With HSEsol, we obtain for MgAl2SnO6 [P-3m1, No. 164] a calculated bandgap of 1.44 eV.

With vdW-DF-cx, we obtain for CdMoN2 [P6_3mc, No. 186] (-1.5% uniaxial strain along [0001]) a calculated bandgap of 0.00 eV.

Calculations on InGa5AsP5 [P3m1] with DFT-HSE06 yield a calculated bandgap of 1.31 eV.

Calculations on Sr2CdPBi [Cmc2_1, No. 36] with LC-ωPBE yield a calculated bandgap of 5.10 eV.

With r2SCANh, we obtain for beta-MgMoO4 [C2/m] (+4.5% uniaxial strain along [100]) a calculated bandgap of 5.02 eV. In the lab, MgMoO4 (C2/m) shows an optical gap of 4.97 eV (the energy at which the edge's Urbach tails converge, from 100 to 500 K, by optical absorption, on a single crystal).

Calculations on NaBa2O6At [Fm-3m] (-1.2% uniaxial strain along [001]) with DFT-HSE06 yield a calculated bandgap of 2.90 eV.

Calculations on C14H12N2S4 [P-1, No. 2] with RS-DDH yield a calculated bandgap of 2.07 eV.

With MS0, we obtain for ZnSbAs [P3m1, No. 156] (on the lattice of HgSbAs) a calculated bandgap of 0.00 eV.

Calculations on Re3Ir [Pm-3m, No. 221] (-2% biaxial strain in the (001) plane) with DFT-HSE06 yield a calculated bandgap of 0.00 eV.

Calculations on CO2-III [Cmce] (+2.4% uniaxial strain along [100], other dimensions held) with DD-r2SCANH yield a calculated bandgap of 11.93 eV.

Calculations on CuAsTe [Pbcn, No. 60] (on the lattice of CuAsSe) with DFT-HSE06 yield a calculated bandgap of 0.00 eV.

With DFT (LDA), we obtain for In7GaTe3Se5 [P3m1, No. 156] (remark: doubtful: the gap is so narrow that the bands may be crossed or inverted) a calculated bandgap of 0.08 eV.